{"compound": "ordered Hf0.5Zr0.5O2", "space_group": "Cmmm", "method": "GGA-PBEsol", "remark": "without LO-TO splitting", "highest Γ-point phonon frequency [cm⁻¹]": 784}
{"compound": "InBP2", "space_group": "R3m", "method": "PET-OMAD-S (machine-learned potential)", "remark": "without LO-TO splitting", "highest Γ-point phonon frequency [cm⁻¹]": 700}
{"compound": "PbZn5S6", "space_group": "P3m1", "method": "PET-OMat-S (machine-learned potential)", "remark": "without LO-TO splitting", "highest Γ-point phonon frequency [cm⁻¹]": 328}
{"compound": "BCT-zinc(II) oxide", "method": "LDA", "remark": "without LO-TO splitting", "highest Γ-point phonon frequency [cm⁻¹]": 597, "experiment": "ZnO (P63mc): highest zone-centre phonon 552 cm⁻¹ (the silent B1 mode, at 10 K, by inelastic neutron scattering, on a single crystal)"}
{"compound": "AlGa2N2Sb", "space_group": "P3m1", "method": "MACE-MPA-0 (machine-learned potential)", "remark": "without LO-TO splitting", "highest Γ-point phonon frequency [cm⁻¹]": 582}
{"compound": "WSeTe", "system": "isolated sheet, +2.25% uniaxial strain along a shortest lattice vector", "method": "GGA-PBEsol", "remark": "without LO-TO splitting", "highest Γ-point phonon frequency [cm⁻¹]": 280}
{"compound": "NbSSe", "system": "isolated sheet, +1.5% biaxial strain in its plane", "method": "GGA-PBE", "remark": "without LO-TO splitting", "highest Γ-point phonon frequency [cm⁻¹]": 350}
{"compound": "anatase (titania)", "method": "GGA-PBEsol", "remark": "without LO-TO splitting", "highest Γ-point phonon frequency [cm⁻¹]": 621, "experiment": "highest zone-centre phonon 639 cm⁻¹ (anatase, powder, Raman)"}
{"compound": "Hf2GeNbO8", "space_group": "Amm2", "method": "PET-OMat-S (machine-learned potential)", "remark": "without LO-TO splitting", "highest Γ-point phonon frequency [cm⁻¹]": 725}
{"compound": "BiNbO4 (bismuth orthoniobate)", "space_group": "Cmmm", "method": "PET-OMAD-S (machine-learned potential)", "remark": "without LO-TO splitting", "highest Γ-point phonon frequency [cm⁻¹]": 724, "experiment": "BiNbO4 (Pnna): highest zone-centre phonon 894 cm⁻¹ (powder, Raman scattering at room temperature)"}
{"compound": "WSe2 (tungsten(IV) selenide)", "system": "isolated sheet, +1% biaxial strain in its plane", "method": "r²SCAN", "remark": "without LO-TO splitting", "highest Γ-point phonon frequency [cm⁻¹]": 304}
{"compound": "ε-FeSi", "space_group": "P213", "method": "SevenNet-0 (machine-learned potential)", "remark": "without LO-TO splitting", "highest Γ-point phonon frequency [cm⁻¹]": 398, "experiment": "highest zone-centre phonon 466 cm⁻¹ (cubic, single crystal, 20 K, infrared reflectivity with Kramers-Kronig analysis)"}
{"compound": "Zn4HgS4Se", "space_group": "R3m", "method": "Stillinger-Weber (force field)", "remark": "without LO-TO splitting", "highest Γ-point phonon frequency [cm⁻¹]": 458}
{"compound": "WZ aluminium arsenide", "method": "GFN1-xTB (tight binding)", "remark": "without LO-TO splitting", "highest Γ-point phonon frequency [cm⁻¹]": 343, "experiment": "AlAs (zinc blende, F-43m): highest zone-centre phonon 363 cm⁻¹ (Raman)"}
{"compound": "Ga2AlN3", "space_group": "P3m1", "system": "-1.5% uniaxial strain along [11-20]", "method": "LDA", "remark": "without LO-TO splitting", "highest Γ-point phonon frequency [cm⁻¹]": 768}
{"compound": "ordered Na0.6K0.4F", "space_group": "R-3m", "method": "SevenNet-l3i5 (machine-learned potential)", "remark": "without LO-TO splitting", "highest Γ-point phonon frequency [cm⁻¹]": 341}